With PET-OMAD-S (machine-learned potential), we obtain for rhombohedral Al4C3 [R-3m] a volume of 11.5 Å³/atom. Measurements on it find a volume of 11.42 Å³/atom (diffraction).
With DFT (PBEsol), we obtain for BaSrZr<sub>2</sub>O<sub>6</sub> [Amm2] (-1.5% uniaxial deformation along [010]) an energy relative to the unstrained cell of 2.404 meV/atom and a uniaxial stress, positive in tension of -3.409 GPa.